{"formula": "cubic calcium metasilicate perovskite", "sg": "Pm-3m", "experiment": "CaSiO3 (P-1): volume 13.26 Å³/atom (diffraction)", "xc": "vdW-DF3-opt1", "volume per atom [Å³/atom]": 9.2}
{"formula": "Fe1 Ru1 Ta6", "sg": "Amm2", "case": "1 + 1 superlattice", "xc": "hybrid DFT (HSE06)", "volume per atom [Å³/atom]": 16.4}
{"formula": "Mn1 Ni1 S1 Se1", "sg": "Pmm2", "case": "1 + 1 superlattice", "xc": "rev-vdW-DF2", "volume per atom [Å³/atom]": 17.2}
{"formula": "Ba1 Ca4 Se1 Sr1 Te5", "sg": "C2/m", "case": "2 + 2 superlattice", "xc": "DFT (PBEsol)", "volume per atom [Å³/atom]": 32.7}
{"formula": "Bi1 Cs1 S2", "sg": "R3m", "xc": "DFT (PBEsol)", "volume per atom [Å³/atom]": 29.6}
{"formula": "Mn1 O2 S2 Sr2 Zn1", "sg": "P3m1", "xc": "LDA+U", "volume per atom [Å³/atom]": 18.7}
{"formula": "RuIrNi4Al2C", "sg": "P4/mmm", "case": "2 + 2 superlattice", "xc": "DFT (r2SCAN)", "volume per atom [Å³/atom]": 11.6}
{"formula": "Th2CuAgAsPO2", "sg": "Pmm2", "case": "1 + 1 superlattice", "xc": "DFT (r2SCAN)", "volume per atom [Å³/atom]": 17.1}
{"formula": "Cu2 Ga1 In1 O4", "sg": "R-3m", "case": "2 + 2 superlattice", "xc": "DFT (r2SCAN)", "volume per atom [Å³/atom]": 12.3}
{"formula": "Pd2Pt2SiGe", "sg": "P3m1", "case": "2 + 2 superlattice", "xc": "DFT (r2SCAN)", "volume per atom [Å³/atom]": 15.6}
{"formula": "Ag1 Co1 Cu4", "sg": "Amm2", "case": "1 + 1 superlattice", "xc": "EAM (force field)", "volume per atom [Å³/atom]": 12.9}
{"formula": "Sb3 Te2", "sg": "R-3m", "xc": "DFT (PBEsol)", "volume per atom [Å³/atom]": 30.3}
{"formula": "Au1 Cu3", "sg": "I4/mmm", "experiment": "Au1 Cu3 (Pm-3m): volume 13.08 Å³/atom (diffraction)", "xc": "BEEF-vdW", "volume per atom [Å³/atom]": 13.9}
{"formula": "LuGe (lutetium monogermanide)", "sg": "Cmcm", "xc": "HSEsol+SOC", "volume per atom [Å³/atom]": 20.6}
{"formula": "Bi1 Cu1 Sr2", "sg": "Fm-3m", "xc": "hybrid DFT (HSE06)", "volume per atom [Å³/atom]": 31.8}
{"formula": "Co1 Ge4 Ni6 Pd1", "sg": "P4mm", "case": "2 + 2 superlattice", "xc": "DFT (PBEsol)", "volume per atom [Å³/atom]": 12.3}